PET-OMAD-S (machine-learned potential) predicts that tetragonal PbHgNa₂Li₄ [P4/mmm] (under biaxial strain of -0.8% in the (001) plane) has a volume of 20.2 Å³ per atom. DFT (PBEsol) predicts that rhombohedral ordered In₀.₆Ga₀.₄P₀.₈As₀.₂ [R3m] has a volume of 23.8 Å³ per atom. PET-OMat-S (machine-learned potential) gives hexagonal Fe₅Si₃ [P6₃/mcm] a volume of 11.3 Å³ per atom. Measurements on it find a volume of 11.58 Å³/atom (diffraction). DFT (PBEsol) gives AgPb3 [I4/mmm] a volume of 26.6 Å³ per atom. DFT (PBE) gives monoclinic Al₂InN₃ [Cm] (under biaxial strain of +1.6% in the (100) plane) a volume of 12.5 Å³ per atom. DFT (PBEsol) gives tetragonal FeNaO₂ [P4₁2₁2] (P41212 before optimization) (remark: not the ground state) a volume of 14.0 Å³ per atom. As measured, FeNaO2 (Pna21) has a volume of 13.60 Å³/atom (diffraction). PET-OMat-S (machine-learned potential) gives Ni3Fe [R-3m] (+0.5% biaxial strain in the (11-20) plane) a volume of 11.0 Å³ per atom. When unstrained Ni3Fe (Pm-3m) is measured, the volume is 11.14 Å³/atom (diffraction). DFT (PBE) predicts that hexagonal AlLuO₃ [P6₃/mmc] has a volume of 11.6 Å³ per atom. DFT (PBE) gives rhombohedral C [R-3] a volume of 5.6 Å³ per atom. Experimentally, C (Fd-3m) has a volume of 5.67 Å³/atom (293 K, diffraction). r2SCAN meta-GGA predicts that Ca4PdO6 [R-3c] (-3.6% biaxial strain in the (0001) plane) has a volume of 12.1 Å³ per atom. PET-OMAD-S (machine-learned potential) gives rhombohedral AlGaO₃ [R32] (under biaxial strain of +1.5% in the (0001) plane) a volume of 9.3 Å³ per atom. PET-MAD-S 1.6+D3(BJ) (machine-learned potential) predicts that GaN (under biaxial strain of -0.5% in the (0001) plane) has a volume of 11.2 Å³ per atom. Experiment gives unstrained GaN (P63mc) a volume of 11.52 Å³/atom (diffraction). r2SCAN meta-GGA gives W3Pd2Si4 [C2/m] a volume of 14.3 Å³ per atom. PET-OMat-S (machine-learned potential) gives orthorhombic NiSrOTe [Cmcm] (6 GPa) (remark: doubtful: it relaxed to a cell whose proportions differ from the given one's by over 8%) a volume of 19.9 Å³ per atom. MACE-MPA-0 (machine-learned potential) predicts that cubic VBaO₃ [Pm-3m] has a volume of 12.9 Å³ per atom. MACE-MPA-0 (machine-learned potential) predicts that hexagonal SnC [P6₃mc] has a volume of 16.2 Å³ per atom.